{"formula": "hcp magnesium", "xc": "PBEsol", "density of states within about 0.2 eV of the Fermi energy [states/eV per atom]": 0.428, "intraband plasma frequency ωp (isotropic average) [eV]": 7.753, "ħω_p,ab [eV]": 7.577, "intraband plasma energy for polarisation parallel to the c axis [eV]": 8.094, "direction-averaged ρλ [10⁻¹⁶ Ω m²]": 9.432, "basal-plane ρλ [10⁻¹⁶ Ω m²]": 9.698}
{"formula": "TiW3Al2C2", "sg": "P3m1", "xc": "r2SCAN", "density of states within about 0.2 eV of the Fermi energy [states/eV per atom]": 0.395, "polycrystalline shear modulus in the Voigt-Reuss-Hill approximation [GPa]": 123.0, "E_VRH [GPa]": 307.4, "elastic constant C11 [GPa]": 337.8, "elastic constant C12 [GPa]": 89.36, "elastic constant C13 [GPa]": 163.1}
{"formula": "B2 PdCu", "sg": "Pm-3m", "case": "+1.2% biaxial strain in the (001) plane", "xc": "PBEsol", "remark": "doubtful", "density of states within about 0.2 eV of the Fermi energy [states/eV per atom]": 0.725}
{"formula": "PbBe2P2", "sg": "P-3m1", "xc": "PBEsol", "density of states within about 0.2 eV of the Fermi energy [states/eV per atom]": 0.187}
{"formula": "Au3Cu", "sg": "Pm-3m", "xc": "r2SCAN", "density of states within about 0.2 eV of the Fermi energy [states/eV per atom]": 0.319, "mean Fermi velocity ⟨vF⟩ [10⁵ m/s]": 8.980, "intraband plasma frequency ωp (isotropic average) [eV]": 7.464, "direction-averaged ρλ [10⁻¹⁶ Ω m²]": 10.29}
{"formula": "CNb2Si", "sg": "P-6m2, hexagonal", "case": "fixed W2CSi cell", "xc": "r2SCAN", "density of states within about 0.2 eV of the Fermi energy [states/eV per atom]": 0.506, "mean Fermi velocity ⟨vF⟩ [10⁵ m/s]": 2.899, "intraband plasma frequency ωp (isotropic average) [eV]": 3.345, "ħω_p,ab [eV]": 3.654, "intraband plasma energy for polarisation parallel to the c axis [eV]": 2.619, "direction-averaged ρλ [10⁻¹⁶ Ω m²]": 14.59}
{"formula": "Al2NiRu", "sg": "P4/mmm, tetragonal", "case": "fixed RuNiSi2 cell", "xc": "PBEsol", "density of states within about 0.2 eV of the Fermi energy [states/eV per atom]": 0.336, "mean Fermi velocity ⟨vF⟩ [10⁵ m/s]": 5.489}
{"formula": "lanthanum hexaboride", "sg": "Pm-3m, cubic", "xc": "WC", "density of states within about 0.2 eV of the Fermi energy [states/eV per atom]": 0.131}
{"formula": "L12 Pt3Sn", "sg": "Pm-3m", "case": "+1% biaxial strain in the (001) plane", "xc": "r2SCAN", "density of states within about 0.2 eV of the Fermi energy [states/eV per atom]": 0.270, "mean Fermi velocity ⟨vF⟩ [10⁵ m/s]": 3.359, "intraband plasma frequency ωp (isotropic average) [eV]": 2.323, "ħω_p,ab [eV]": 2.218, "intraband plasma energy for polarisation parallel to the c axis [eV]": 2.521, "direction-averaged ρλ [10⁻¹⁶ Ω m²]": 35.26}
{"formula": "ordered Ta0.5Nb0.5C", "sg": "P-6m2, hexagonal", "xc": "PBEsol", "density of states within about 0.2 eV of the Fermi energy [states/eV per atom]": 0.812, "mean Fermi velocity ⟨vF⟩ [10⁵ m/s]": 3.571, "polycrystalline shear modulus in the Voigt-Reuss-Hill approximation [GPa]": 125.0, "E_VRH [GPa]": 329.1, "elastic constant C11 [GPa]": 505.4, "elastic constant C12 [GPa]": 177.0}
{"formula": "zinc-blende Sn0.5Ge0.5", "case": "(001) biaxial strain, ε = -3%", "xc": "r2SCAN", "density of states within about 0.2 eV of the Fermi energy [states/eV per atom]": 0.015, "energy difference ΔE with respect to the unstrained lattice [meV atom⁻¹]": 17.08, "mean in-plane normal stress in the tension-positive convention [GPa]": -3.223}
{"formula": "discandium carbide", "sg": "R-3m, rhombohedral", "xc": "LDA (VWN)", "density of states within about 0.2 eV of the Fermi energy [states/eV per atom]": 0.860, "mean Fermi velocity ⟨vF⟩ [10⁵ m/s]": 1.845}
{"formula": "AlBNNi", "sg": "P4/nmm, tetragonal", "xc": "PBEsol", "density of states within about 0.2 eV of the Fermi energy [states/eV per atom]": 0.174}
{"formula": "Ta", "sg": "Im-3m", "case": "+2% biaxial strain in the (001) plane", "xc": "PBE", "density of states within about 0.2 eV of the Fermi energy [states/eV per atom]": 1.397, "mean Fermi velocity ⟨vF⟩ [10⁵ m/s]": 5.638, "intraband plasma frequency ωp (isotropic average) [eV]": 8.511, "ħω_p,ab [eV]": 8.328, "intraband plasma energy for polarisation parallel to the c axis [eV]": 8.866, "direction-averaged ρλ [10⁻¹⁶ Ω m²]": 4.378, "experiment": "unstrained Ta (Im-3m): plasma energy = 7.2 eV (295 K, Drude fit)"}
{"formula": "gray tin (tin)", "case": "-2.4% strain applied along the [110] axis", "xc": "SCAN", "density of states within about 0.2 eV of the Fermi energy [states/eV per atom]": 0.080}
{"formula": "Li2AgAl", "sg": "F-43m", "xc": "LDA", "density of states within about 0.2 eV of the Fermi energy [states/eV per atom]": 0.314, "mean Fermi velocity ⟨vF⟩ [10⁵ m/s]": 10.10}